Computed values

Within r²SCAN+D3(BJ), Li2TiCl6 (space group R-3) is found to have a lowest optical phonon at the zone centre (negative if imaginary) of 98.22 cm⁻¹. Experiment gives SnTe (Fm-3m) at ambient pressure a band gap of 0.3 eV (0 K). Within r²SCAN+rVV10, SnTe (space group Pnma) (at 4 GPa) is found to have a computed band gap of 0.0 eV. In4N2PSb (space group P3m1) was studied in PET-OMat-S (machine-learned potential), where its volume equals 23 Å³ per atom. AgRuGa (space group Pmmm) was studied in LAK (remark: doubtful), where its mean Fermi velocity equals 5.575 10⁵ m/s. Within HSE, Hf2ZrRu3Fe3Si3 (space group Imm2) is found to have a mean distance from Hf to its 8 nearest neighbours of 2.607 Å. Within GGA-PBEsol, La4S2TeSeH4 (space group C2/m) (-0.75% biaxial strain in the (010) plane) is found to have a static permittivity of 15. Within GGA-PBEsol, Hf3TiC2Ge2 (space group P3m1) is found to have an energy of formation of -0.9 eV per atom. Within PET-MAD-S 1.6 (machine-learned potential), Be3Zn2SeTe4 (space group R3m) (-0.75% uniaxial strain along [11-20]) is found to have an energy relative to the unstrained cell of 0.337 meV/atom and a uniaxial stress, positive in tension of -0.625 GPa. Fe7Pd (space group Im-3m) was studied in HSE (remark: without LO-TO splitting), where its top optical phonon equals 284 cm⁻¹. ZrAl2 (space group P6/mmm) (-3% uniaxial strain along [1-100]) was studied in r²SCAN, where its volume equals 18 Å³ per atom. Within r²SCAN, Ge2Si (space group P-3m1) is found to have a computed band gap of 0.6 eV. Ta2VB4 (space group Immm) was studied in PBEsol+DMFT, where its largest lasting moment of a d shell in the paramagnet equals 0.207 μB, its largest instantaneous moment of a d shell equals 1.785 μB and its mass enhancement of the quasiparticles equals 1.136. W3Nb (space group Ama2) was studied in GGA-PBEsol, where its bulk modulus equals 280 GPa. Within r²SCAN+rVV10, ZrPtS3Se (space group Cm) (remark: without LO-TO splitting) is found to have a top optical phonon of 379 cm⁻¹. Within MACE-MPA-0 (machine-learned potential), MoIr5 (space group Cmmm) is found to have a bulk modulus of 371 GPa. Ag2ZnPbTe4 (space group I-42m) was studied in r²SCAN+rVV10 (remark: doubtful: it includes the strain energy of another functional's geometry), where its energy of formation equals -0.2 eV per atom. Within GGA-PBEsol, YInSc2B2N6 (space group Cm) (remark: doubtful) is found to have a mean electronic relative permittivity of 8.180 and a long-wavelength refractive index (mean over directions) of 2.860. Within HSEsol, TiV2MoN4 (space group P3m1) is found to have a volume of 9 Å³ per atom. Within HSE, HfSi2GeO8 (space group Cmm2) is found to have a computed smallest direct gap of 4.650 eV. Experimentally, TiSe2 (P-3m1) has a volume of 21.80 Å³/atom (diffraction). TiSe2 (space group Pbcn) was studied in HSE, where its volume equals 22 Å³ per atom. TiGeN2O (space group Cc) was studied in r²SCAN, where its volume equals 15 Å³ per atom. MgTiIrAl (space group F-43m) (+0.8% biaxial strain in the (001) plane) was studied in GGA-PBEsol, where its computed smallest direct gap equals 1.259 eV. RbCs2K2F5 (space group C2/m) was studied in WC, where its computed band gap equals 5.7 eV. Within rev-vdW-DF2, Au2CaGeSe2Te2 (space group C2) (remark: doubtful: it relaxed to a cell whose proportions differ from the given one's by over 8%) is found to have a computed smallest direct gap of 1.083 eV.